crystal & space group & method & cell volume per atom [A^3/atom] & experimental value \\
\hline
Ti6Li2H7 & Fm-3m, cubic & r2SCAN meta-GGA & 9.2 & - \\
Ni9Zr2Sc & P63/mmc, hexagonal & r2SCAN meta-GGA & 12.7 & - \\
CrNi4Cl10 & P-1, triclinic & r2SCAN+U+rVV10 & 20.4 & - \\
PtYAs & P63/mmc, hexagonal & DFT (PBE) & 20.6 & - \\
CuTi5As3 & P63/mcm, hexagonal & r2SCAN meta-GGA & 15.0 & - \\
TaLi7O6 & R3, rhombohedral & r2SCAN meta-GGA & 9.1 & - \\
Na5NbO5 & C2/c & r2SCAN meta-GGA & 13.9 & volume 13.87 Å³/atom (diffraction) \\
CaBiWO8As & I-4, tetragonal & HSE06 hybrid DFT & 12.7 & - \\
Mn4RbS4Cl & Cmmm, orthorhombic & DFT (PBE) & 26.8 & - \\
GaZnBS4 & I-4, tetragonal & HSEsol & 18.3 & - \\
PaTh2O6 & Immm, orthorhombic & r2SCAN meta-GGA & 14.4 & - \\
TaRuNa2O6 & P21/c, monoclinic & r2SCAN meta-GGA & 11.2 & - \\